When GaAlAs2 (Cm) (+2% biaxial strain in the (001) plane) is calculated with PET-OMat-S (machine-learned potential), the ΔE vs. the undeformed cell is 7.184 meV/atom and the average in-plane stress (tensile positive) is 2.357 GPa.
We ran r²SCAN+rVV10 on I6Pb2Sn (P-3m1, trigonal) and found that its B0 is 14 GPa.
When K4Sb2Zn (C2221, orthorhombic) is calculated with HSE06@PBE, the calculated min. direct gap is 1.524 eV.
We ran PBEsol on A-type dieuropium trioxide and found that its density of states within about 0.2 eV of the Fermi energy is 1.636 states/eV per atom, its spin polarization near the Fermi level is 100 % and its maximum atom-resolved spin moment is 6.046 μB.
We ran PBE on niobium monophosphide (I41md, tetragonal) (under biaxial strain of -3% in the (001) plane) and found that its lattice parameter a is 3.242 angstrom, its length of lattice vector c is 11.79 angstrom, its ρ_calc is 6.641 g/cm^3, its mean nearest-neighbor separation is 2.505 angstrom, its minimum first-shell coordination distance d_min of P is 2.505 angstrom and its longest P–X distance (X = first-shell neighbor) is 2.526 angstrom. When unstrained NbP (NbP type, room-temperature phase, I41md) is measured, a = 3.325, c = 11.38 Å. When unstrained NbP (tetragonal, I41md) is measured, the density is 6.54 g/cm³ (theoretical density).
We ran PBE on GaIn2N4Y (I-4, tetragonal) and found that its harmonic average of the effective mass of holes over crystal directions is 2.422 m₀.
When FeSi-type ruthenium monosilicide (P213, cubic) is calculated with r2SCAN (remark: without LO-TO splitting), the highest-frequency Γ mode without LO–TO splitting is 448 cm-1.
We ran PET-OMat-S (machine-learned potential) on In2PAs (P-4m2) and found that its mean atomic volume is 28.0 A^3/atom.
We ran PBE0 on As2GaIn (P-4m2, tetragonal) (constrained to the GaInP2 lattice) and found that its calculated min. direct gap is 2.125 eV. In experiments on Ga0.5In0.5As (alloy, F-43m), the band gap is 0.72 eV (polycrystal, 300 K, direct, n = 5e16 to 2.5e18 cm-3, photoconductivity).
When AgAu3Cd3Co (P4mm, tetragonal) is calculated with PBE, the mean atomic volume is 18.2 A^3/atom.
We ran r2SCAN on CrNbS4 (Cmmm) (spins alternating (110) planes) and found that its density of states within about 0.4 eV of the Fermi energy is 0.300 states/eV per atom and its maximum atom-resolved spin moment is 2.613 μB.
We ran PBE on CoGa2O4 (Fd-3m) (+1% uniaxial strain along [110]) and found that its ρ_calc is 5.759 g/cm^3, its mean nearest-neighbor separation is 2.001 angstrom, its minimum first-shell coordination distance d_min of Co is 1.991 angstrom, its longest Co–X distance (X = first-shell neighbor) is 1.998 angstrom and its average transverse strain is -0.306 %.
When Mo3ReS8 (P-6m2, hexagonal) is calculated with rev-vdW-DF2 (remark: doubtful: it includes the strain energy of another functional's geometry), the heat of formation is -0.88 eV per atom.
We ran PBE on AsBr2CsSn2 (P-6m2, hexagonal) and found that its mean atomic volume is 34.6 A^3/atom.
We ran HSE06@PBE on orthorhombic tridymite (silicon(IV) oxide) (C2221, orthorhombic) (uniaxial strain ∥ [001]: +2%, transverse dimensions constant) and found that its calculated min. direct gap is 7.309 eV. Measurements on unstrained SiO2 (P42/mnm) find an optical gap of 8.75 eV (single crystal, 290 K, optical absorption threshold).
When CdF8Mg3 (Cmmm, orthorhombic) (+1.5% uniaxial strain parallel to [100]) is calculated with vdW-DF, the effective mass of electrons is 0.58 m₀.